Simulation summary

In the lab, RuSi (P213) shows a band gap of 0.26 eV (electrical transport). Calculations on ruthenium monosilicide (space group I4/mmm, no. 139) with r2SCAN yield a calculated band gap of 0.00 eV.
With HSE06, we obtain for TiTa2O7 (space group P-1, no. 2) a calculated band gap of 4.02 eV.